According to HSE06, YGeTe$_3$ (#148) has a calculated band gap of 1.37 eV. According to r2SCAN, CoNi4In (F-43m) has a calculated band gap of 0.00 eV. At the r2SCAN level, RbCaO$_3$(O$_2$)$_2$ (#6) shows a calculated band gap of 0.83 eV. At the PBE0 level, Ba3Mg2(CO3)4(C2O4) (C2) shows a calculated band gap of 6.06 eV. According to r²SCAN+rVV10, Ba$_3$Ge$_4$Se (#215) has a calculated band gap of 0.97 eV. According to r2SCAN, Lu$_2$FeC$_4$ (#72) has a calculated band gap of 0.00 eV. According to r²SCAN+rVV10, Co$_4$S$_{15}$ (#6) has a calculated band gap of 0.64 eV. At the r2SCAN level, Zr2Ir2Si (I4/mmm) (no spin) shows a calculated band gap of 0.00 eV. At the r²SCAN+rVV10 level, Cs2Rh3Nb3Te12 (P1) shows a calculated band gap of 0.53 eV. At the r2SCAN level, SrEu(CO$_3$)$_2$ (#25) shows a calculated band gap of 1.42 eV. According to r²SCANh, ellisite (Tl$_3$AsS$_3$) has a calculated band gap of 1.81 eV. According to HSE06 with spin-orbit coupling, ZnB2S4 (I-4) has a calculated band gap of 3.66 eV. According to HSE06, NbSiSeBr$_7$ (#5) has a calculated band gap of 2.31 eV. At the HSE06+D3 level, MgPdO2(OH)2 (Pm) shows a calculated band gap of 3.07 eV. According to HSE06, NaCuHfSe3 (Pnma) has a calculated band gap of 1.11 eV. Experiment gives NaCuHfSe3 (P21/m) a band gap of 1.3 eV (powder, diffuse reflectance). According to HSE06, ZnBeTe$_2$ (#115) has a calculated band gap of 2.53 eV. According to r2SCAN, KPt2O6 (P-31m) has a calculated band gap of 0.00 eV. According to HSE06, ScHf$_3$N$_5$ (#8) has a calculated band gap of 1.85 eV. At the r2SCAN level, TiNbMn$_2$Ga (#107) shows a calculated band gap of 0.00 eV. At the r²SCAN+U+rVV10 level, MnMoBr$_6$ (#146) shows a calculated band gap of 0.00 eV. At the r²SCAN+U level, BaFeTeO$_6$ (#149) shows a calculated band gap of 0.41 eV. According to an optimally tuned hybrid with spin-orbit coupling, ordered CsMg$_{0.5}$Hg$_{0.5}$F$_3$ (#225) has a calculated band gap of 7.52 eV. According to HSE06, KSrCl$_3$ (#161) has a calculated band gap of 6.71 eV. According to HSE06, NaLi$_5$F$_6$ (#164) has a calculated band gap of 10.02 eV.